First-principles data

antimony trifluoride in C2/c, monoclinic was studied in r²SCAN+rVV10, where its volume per atom equals 17 Å³ per atom. Measurements on SbF3 (Ama2) find a volume of 16.76 Å³/atom (diffraction).

CsGaOI2 in Pbcm, orthorhombic was studied in r²SCAN, where its volume per atom equals 35 Å³ per atom.

Within r²SCAN+rVV10, SrGa2P2 in P63/mmc is found to have a volume per atom of 22 Å³ per atom.

Within r²SCAN, Sc(ClO2)3 in R32, rhombohedral is found to have a volume per atom of 22 Å³ per atom.

Within r²SCAN, SmCu2Ge2 in I4/mmm, tetragonal is found to have a volume per atom of 17 Å³ per atom.

Pb2HgBr6 in R-3, rhombohedral was studied in optB86b-vdW, where its volume per atom equals 33 Å³ per atom.

BaPdH3 in Pm-3m, cubic was studied in BEEF-vdW, where its volume per atom equals 13 Å³ per atom.

AgAuSe in Cmcm, orthorhombic was studied in HSE, where its volume per atom equals 25 Å³ per atom.

Within GGA-PBEsol, Mg2Ru2Ge in P4/mbm is found to have a volume per atom of 16 Å³ per atom.

CuPSe3 in P-31m, trigonal was studied in GGA-PBEsol, where its volume per atom equals 21 Å³ per atom.

Within r²SCAN, DyPtGa in Pnma, orthorhombic is found to have a volume per atom of 19 Å³ per atom.

KCuTe2 in P4/nmm was studied in LDA, where its volume per atom equals 27 Å³ per atom.

Ta2W5Ru in Fmmm, orthorhombic was studied in GGA-PBE, where its volume per atom equals 16 Å³ per atom.

LaTcPO in P4/nmm, tetragonal was studied in r²SCAN, where its volume per atom equals 18 Å³ per atom.

Within r²SCAN, K2MgPd2 in P4/nmm is found to have a volume per atom of 35 Å³ per atom.

Within r²SCAN, Y4ScSi3 in P-31m is found to have a volume per atom of 24 Å³ per atom.

Within r²SCAN, KSr3Mg4Rh2 in Pm, monoclinic is found to have a volume per atom of 33 Å³ per atom.

Within r²SCAN, Zr6CuGa in Pm-3, cubic is found to have a volume per atom of 20 Å³ per atom.

Within r²SCAN+rVV10, Ba2ZnH2 in I4/mmm, tetragonal is found to have a volume per atom of 26 Å³ per atom.

Within r²SCAN, Pb3SnSiSe7 in P6_3, hexagonal is found to have a volume per atom of 28 Å³ per atom.

La3HfBi5 in P6_3/mcm, hexagonal was studied in r²SCAN+rVV10, where its volume per atom equals 30 Å³ per atom. When it is measured, the volume is 29.77 Å³/atom (293 K, diffraction).

α-sodium aluminate in R-3m, rhombohedral was studied in HSE, where its volume per atom equals 9 Å³ per atom.

rhombohedral cadmium metastannate was studied in r²SCAN, where its volume per atom equals 13 Å³ per atom.

NiIr5 in P-6m2, hexagonal was studied in r²SCAN+rVV10, where its volume per atom equals 14 Å³ per atom.

thallium perrhenate in P2_1, monoclinic was studied in r²SCAN, where its volume per atom equals 19 Å³ per atom. When TlReO4 (P21/c) is measured, the volume is 18.22 Å³/atom (diffraction).

Within r²SCAN, WCrCo2B2 in Pmn2_1, orthorhombic is found to have a volume per atom of 10 Å³ per atom.

Ni4MnO5 in R-3m, rhombohedral was studied in r²SCAN+U, where its volume per atom equals 9 Å³ per atom.

scheelite scandium phosphate was studied in r²SCAN, where its volume per atom equals 10 Å³ per atom. Experiment gives ScPO4 (I41/amd) a volume of 10.50 Å³/atom (diffraction).

Within r²SCAN, LiSr2Fe2N3 in C2/c, monoclinic is found to have a volume per atom of 15 Å³ per atom.

La4Bi3Te in Pm-3m, cubic was studied in r²SCAN, where its volume per atom equals 36 Å³ per atom.

Within r²SCAN, TlC2O2 in C2/m, monoclinic is found to have a volume per atom of 17 Å³ per atom.

Within r²SCAN, RuIrP in F-43m, cubic is found to have a volume per atom of 14 Å³ per atom.